compound	symmetry	case	measured	method	remark	result
hexagonal B1 Li1 Si1	P63mc, No. 186	-	-	DFT-r2SCAN	-	computed least direct gap 1.65 eV
orthorhombic beryllium cadmium arsenide BeCdAs4	F222, No. 22	-	-	r2SCAN+rVV10	-	shear modulus 32 GPa; Young's modulus 81 GPa
hexagonal intermetallic Pt2InBi	P-6m2, No. 187	-	-	DFT-r2SCAN	-	density 13.75 g/cm³; energy above competing phases 10 meV/atom; cohesive energy 4.47 eV/atom; states at Fermi level 0.40 per eV per atom
LaBiTh2O4	P4/mmm	-	-	DFT-HSE06	-	computed least direct gap 0.99 eV; density 9.53 g/cm³; energy above competing phases 106 meV/atom
NaN3	Pnnm	-	-	DFT-r2SCAN	-	computed band gap 4.85 eV
monoclinic S2 Sc4 Se3 (001) surface	C2/m, No. 12	-	-	r2SCAN+rVV10	-	work function 3.94 eV
SrGe2As2	R-3m	-	-	DFT-r2SCAN	-	net moment 0.00 μB per atom
Cu2Hg3Ga2S2Cl6	P-1	-	-	DFT-r2SCAN	-	electronic permittivity by r2SCAN 4.84
tetragonal Bi1 K2 Ni2 O12 V3	I41/acd, No. 142	-	-	r2SCAN+U	-	density 4.89 g/cm³; energy above competing phases 37 meV/atom
In4Te2S	R-3m	-	-	r2SCAN+rVV10	-	bulk modulus 44 GPa
AlGeSe3	R-3	carriers: electrons	-	PBEsol, with HSE06's band energies	-	acoustic phonons' share of the electrons' resistance, to the nearest 5% 5 %; electrons' density-of-states mass on HSE06's bands 0.18 mₑ
tetragonal intermetallic Pd2PtAl6	P4/mmm, No. 123	-	-	DFT-r2SCAN	-	ratio of the second-greatest to the greatest of the three principal plasma energies 1; share of sunlight that a flat surface absorbs 25 %; transmittance of daylight through a film 10 nm thick 53 %; plasmonic quality −ε1/ε2 at 532 nm 1.30; reflectance at 532 nm 65 %; contrast of the reflectance between polarisations at 532 nm 7 points
tetragonal N1 O5 Sc8	P4/mmm, No. 123	spin-orbit: if heavy	-	DFT-r2SCAN	-	logarithmic mean energy of the phonons that couple in r2SCAN, with any correction for spin-orbit coupling 28.2 meV; London penetration depth without defects in r2SCAN, with any correction for spin-orbit coupling 62 nm; coherence length without defects in r2SCAN, with any correction for spin-orbit coupling 35 nm; spread of the superconducting gap over the Fermi surface in r2SCAN, with any correction for spin-orbit coupling 34 %; product of λ and the phonons' mean square energy in r2SCAN, with any correction for spin-orbit coupling 782 meV²; thermodynamic critical field at 0 K 117 mT
chalcopyrite magnesium silicon arsenide	-	-	band gap 1.83 eV	r2SCAN+rVV10	-	computed band gap 1.45 eV
trigonal aluminum vanadium sulfide Al2VS4	P-3m1, No. 164	temperature: 300	-	Boltzmann equation in r2SCAN+rVV10	without scattering by spins	mean lattice thermal conductivity in r2SCAN with dispersion forces at 300 K 22.7 W/(m K); lattice thermal conductivity in its worst direction at 300 K by the Boltzmann equation in r2SCAN 3.53 W/(m K); ratio of the best direction's lattice thermal conductivity to the worst's at 300 K by the Boltzmann equation in r2SCAN 9.15
tetragonal ordered ZnTe0.5Se0.5	P-4m2, No. 115	-	-	r2SCAN+rVV10	-	net moment 0.00 μB per atom
Mo2TcSi	P42/mmc	spin-orbit: if heavy	-	DFT-r2SCAN	-	logarithmic mean energy of the phonons that couple in r2SCAN, with any correction for spin-orbit coupling 22.0 meV; London penetration depth without defects in r2SCAN, with any correction for spin-orbit coupling 41 nm; coherence length without defects in r2SCAN, with any correction for spin-orbit coupling 150 nm; spread of the superconducting gap over the Fermi surface in r2SCAN, with any correction for spin-orbit coupling 54 %; product of λ and the phonons' mean square energy in r2SCAN, with any correction for spin-orbit coupling 344 meV²
rhombohedral intermetallic Zr3Nb2	R-3m, No. 166	-	-	DFT-r2SCAN	-	volume 21.0 Å³ per atom
tetragonal intermetallic ZrAg2 (103) surface	I4/mmm, No. 139	-	-	DFT-r2SCAN	-	work function 4.03 eV
SnGeSeS	Pmc21	-	-	Boltzmann equation in r2SCAN+rVV10	-	share of the lattice thermal conductivity that is tunnelling between modes at 300 K by the Boltzmann equation in r2SCAN 4.83 %; ratio of the best direction's lattice thermal conductivity to the worst's at 300 K by the Boltzmann equation in r2SCAN 3.23; lattice thermal conductivity in its worst direction at 300 K by the Boltzmann equation in r2SCAN 1.03 W/(m K); mean width of the phonons, as a share of their frequency, at 300 K by the Boltzmann equation in r2SCAN 2.46 %; mean lattice thermal conductivity at 300 K by the Boltzmann equation in r2SCAN 1.92 W/(m K)
chalcopyrite magnesium silicon phosphide (116) surface	-	-	-	DFT-r2SCAN	-	surface energy 1.05 J/m²
GeVO3	R-3	temperature: 300	-	Boltzmann equation in r2SCAN+U	without scattering by spins	mean lattice thermal conductivity in r2SCAN+U at 300 K 23.4 W/(m K); lattice thermal conductivity in its worst direction at 300 K by the Boltzmann equation in r2SCAN+U 22.31 W/(m K); ratio of the best direction's lattice thermal conductivity to the worst's at 300 K by the Boltzmann equation in r2SCAN+U 1.07
monoclinic B2 Cu2 S1 Se3 (30-1) surface	C2, No. 5	-	-	DFT-r2SCAN	-	surface energy 0.40 J/m²
Ba4PdAs2	Cc	-	-	r2SCAN+rVV10	-	energy of formation -1.12 eV per atom
ZnGa2SiAs4	I-42m	-	-	DFT-r2SCAN	-	energy of formation -0.37 eV per atom
orthorhombic calcium thulium magnesium sulfide CaTm5MgS8	Immm, No. 71	-	-	the Hubbard-I limit (on PBEsol, with multiplets scaled to measurement)	-	f ion's valence in the Hubbard-I limit 3; energy to bring an electron from the filled bands into the f shell, in the Hubbard-I limit 0.7 eV
SrHf3C2N2	R-3m	-	-	DFT-r2SCAN	-	density 10.49 g/cm³; energy above competing phases 40 meV/atom; cohesive energy 7.03 eV/atom; states at Fermi level 0.10 per eV per atom
cubic titanium technetium telluride TiTc2Te	Fm-3m, No. 225	-	-	DFT-r2SCAN	-	shear modulus 99.7 GPa; Young's modulus 260 GPa
monoclinic Al6 Ba3 O16 Si2	C2, No. 5	-	-	DFT-HSE06	-	computed least direct gap 6.13 eV; computed band gap with spin-orbit coupling 6.03 eV
trigonal C1 S2 Sc3	P-3m1, No. 164	-	-	DFT-r2SCAN	-	energy of formation -1.74 eV per atom
orthorhombic lead aluminate (PbAl2O4)	Ama2, No. 40	temperature: 300	-	DFT-r2SCAN	-	lattice thermal conductivity in r2SCAN at 300 K in the best direction 2.86 W/(m K); mean lattice thermal conductivity with one isotope of each element at 300 K by the Boltzmann equation in r2SCAN 2.26 W/(m K); share of the heat-carrying phonons' scattering that is by four-phonon collisions at 300 K by the Boltzmann equation in r2SCAN 21.8 %; free path beyond which half of the heat is carried at 300 K by the Boltzmann equation in r2SCAN 2.5 nm; lattice thermal conductivity along a at 300 K by the Boltzmann equation in r2SCAN 1.99 W/(m K); lattice thermal conductivity along b at 300 K by the Boltzmann equation in r2SCAN 2.86 W/(m K)
DyCuAl3	I4mm	-	-	DFT-r2SCAN	-	resistivity at 300 K of a square wire 8 nm wide in r2SCAN 34.6 μΩ cm